* Cu6GaSb (Pmm2), at 15 GPa: r2SCAN mean atomic volume 12.1 A^3/atom
* Sr2CaI6 (C2/m): r2SCAN+D3(BJ) mean atomic volume 44.3 A^3/atom
* In2Al2STe3 (P3m1): MACE-MPA-0+D3(BJ) (machine-learned potential) mean atomic volume 30.9 A^3/atom
* Zn3Ga2Se6 (R3), -1% biaxial strain in the (10-10) plane: r2SCAN mean atomic volume 23.6 A^3/atom
* HfPtO4 (Cmmm), started as P2/m: SevenNet-0+D3(BJ) (machine-learned potential) mean atomic volume 11.9 A^3/atom
* LaOH (F-43m): PBEsol+D3(BJ) mean atomic volume 14.5 A^3/atom
* TiIr (P4/mmm), -0.8% uniaxial strain along [110]: LDA mean atomic volume 14.3 A^3/atom; vs measured: unstrained TiIr (P4/mmm): volume 15.21 Å³/atom (diffraction)
* Mg4RhPd2Ag (R-3m): r2SCAN mean atomic volume 15.9 A^3/atom
* Sr2ZrAu3Sb4 (P-4m2): r2SCAN mean atomic volume 26.2 A^3/atom
* Mg2InN (R-3m): r2SCAN mean atomic volume 17.0 A^3/atom
* GaSeF (C2/m): rev-vdW-DF2 mean atomic volume 19.4 A^3/atom
* La2Bi2O4I3Br (I4mm): HSE06+D3 mean atomic volume 25.2 A^3/atom